Simulation summary

| formula | space group | case | method | remark | result | expt. |
|---|---|---|---|---|---|---|
| Pd2CuNiIn4Bi2 | P3m1 | 2 + 2 superlattice | DFT-r2SCAN | - | electronic density of states near the Fermi level (within about 0.4 eV) 0.434 states/eV per atom | - |
| TaCoNiAl | R3̄m | 2 + 2 superlattice | EAM (force field) | - | G_Hill 21.47 GPa; Young's modulus (Voigt–Reuss–Hill average) 61.09 GPa; Poisson's ratio νH in the Hill approximation 0.423; longitudinal sound velocity vl (polycrystalline) 4.036 km s⁻¹; transverse acoustic velocity vT in polycrystalline form 1.476 km s⁻¹; elastic-constant Debye temperature TD 208.4 K | - |
| AsTe | Fm3̄m | - | DFT-r2SCAN | doubtful: it includes the strain energy of another functional's geometry | enthalpy of formation 0.1 eV per atom | - |
| Ag₅Sn | Cmmm | - | LAK | - | enthalpy of formation 0.1 eV per atom | - |
| cubic antiperovskite Sr₃SiO | - | - | DFT-r2SCAN | doubtful: the gap is so narrow that the bands may be crossed or inverted | computed E_gap 0.1 eV | Sr3SiO (Pnma): band gap = 0.84 eV (powder, diffuse reflectance) |
| NdHg | Pm-3m | - | DFT-HSE06 | doubtful: the run may have ended in a false, metastable or unconverged electronic or spin state | net spin moment 2.0 μB per atom | - |
| YNiPtB2C | Cmme | 1 + 1 superlattice | DFT (LDA) | doubtful: it includes the strain energy of another functional's geometry | enthalpy of formation -0.6 eV per atom | - |
| AuInGeSe₂S₂ | P4̄ | 2 + 2 superlattice | DFT-r2SCAN | - | effective mass of electrons 0.14 mₑ | - |